Simulation summary

At the MACE-MPA-0 (machine-learned potential) level, B2 IrAl (Pm-3m, No. 221) (+2.25% biaxial strain in the (110) plane, other dimensions held) (remark: without LO-TO splitting) shows an ω_max(Γ) of 232 1/cm. At the LDA (VWN) level, Sc2PSb (P4/mmm, No. 123) shows an average DOS within approximately ±0.2 eV of the Fermi level of 0.142 states/eV per atom. At the LDA level, ScCu4Cd (F-43m) (-2.4% biaxial strain in the (110) plane) shows a cell volume per atom of 13 Å³ per atom. At the PBEsol level, Al5N2As3 (Cm) shows an average DOS within approximately ±0.2 eV of the Fermi level of 0.059 states/eV per atom. At the r2SCAN level, Pt5Al (P-62m, No. 189) (on the lattice of Pt5In) shows a lowest zone-center optical phonon frequency (negative if imaginary) of 47.00 1/cm. According to HSE06, Ti4GeSi7 (P4mm, No. 99) (on the lattice of W4GeSi7) has an average DOS within approximately ±0.4 eV of the Fermi level of 0.644 states/eV per atom. According to PBEsol, TmBi2O4Br (P4/mmm, No. 123) has an average DOS within approximately ±0.2 eV of the Fermi level of 0.793 states/eV per atom, an electron spin polarization in an energy window around EF of -100 % and a maximum local spin moment of 1.796 μ_B. At the optB88-vdW level, ZrTi3N2S2 (P3m1) shows an average DOS within approximately ±0.2 eV of the Fermi level of 0.451 states/eV per atom. As measured, GaP (F-43m) has a shear modulus of 56 GPa (polycrystal, 298 K), a Young's modulus of 140 GPa, a Poisson's ratio of 0.244 (isotropic average of measured elastic constants), a longitudinal speed of sound of 6.32 km/s (298 K) and a transverse speed of sound of 3.75 km/s. According to PBEsol, GaP (Cmc21, No. 36) has a G_VRH of 52.67 GPa, an E_Hill of 130.9 GPa, a maximum zone-centre vibrational frequency of the computational cell of 366.3 1/cm, a Poisson's ratio from the Hill-averaged bulk and shear moduli of 0.243, a vL (polycrystal) of 6.100 km s⁻¹ and a polycrystalline transverse sound velocity of 3.555 km s⁻¹. At the HSE06 level, NbV3Pd8 (C2/m, No. 12) shows an average DOS within approximately ±0.4 eV of the Fermi level of 0.589 states/eV per atom. At the r2SCAN level, Zr6ZnAg (Pm-3) shows an average DOS within approximately ±0.2 eV of the Fermi level of 1.117 states/eV per atom. According to HISS, Nd3SnN (Pm-3m, No. 221) has a total magnetic moment per atom of 2.0 μB per atom. At the optB86b-vdW level, Pd4InGaAl4 (C2/m, No. 12) (-3% uniaxial strain along [001]) shows an average DOS within approximately ±0.2 eV of the Fermi level of 0.258 states/eV per atom. At the PBEsol level, Ba4SeTe3 (Pmmm) (-2.4% biaxial strain in the (001) plane, other dimensions held) shows an E_strain of 12.19 meV atom⁻¹ and an average in-plane stress (tensile positive) of -2.145 GPa. According to TM, Si4GeSn3 (P-43m, No. 215) has a cell volume per atom of 25 Å³ per atom. According to r2SCAN, D022 VNi3 (+0.8% uniaxial strain along [001]) has an average DOS within approximately ±0.2 eV of the Fermi level of 0.629 states/eV per atom, a Fermi-surface average of vF of 2.890 10⁵ m/s, an E_strain of 0.522 meV atom⁻¹ and a uniaxial stress (+ tensile, − compressive) of 1.729 GPa. According to MS1, LaHTeSe (Pm, No. 6) has an enthalpy of formation of -1.1 eV/atom. At the PBEsol level, Sc2InAlN4 (C2/m, No. 12) (-2.4% uniaxial strain along [100]) shows an E_strain of 7.311 meV atom⁻¹ and a uniaxial stress (+ tensile, − compressive) of -8.815 GPa. According to HSE06, AgCaScF6 (P3, No. 143) has a computed energy band gap of 5.6 eV. At the r²SCAN+D3(BJ) level, Li2H6PtO6 (P-3) (-0.75% biaxial strain in the (0001) plane) shows a computed Eg (direct) of 3.151 eV. Experiment gives unstrained Cu2ZnSnSe4 (kesterite, I-4) a band gap of 1.05 eV (300 K, direct). According to HSE06, stannite-type Cu2ZnSnSe4 (+2% biaxial strain in the (110) plane) has a computed Eg (direct) of 0.476 eV. According to r2SCAN, AlWN3 (P21/m, No. 11) has a conduction-band effective mass of 0.64 mₑ. As measured, Mn (cubic (complex), I-43m) at ambient pressure has a density of 7.44 g/cm³ (295 K). According to r2SCAN, Mn (R-3m, No. 166) (at 5 GPa) has an a of 2.445 Å, a lattice parameter c of 17.84 Å, a mass per unit volume of 8.893 g/cm3, a mean NN distance of 2.431 Å, a distance from manganese to the closest atom in its first coordination shell of 2.431 Å and a maximum first-shell Mn–neighbour separation r_max of 2.445 Å. At the r2SCAN level, YGaCO (R-3m, No. 166) (on the lattice of ScGaCO) shows a computed Eg (direct) of 1.860 eV.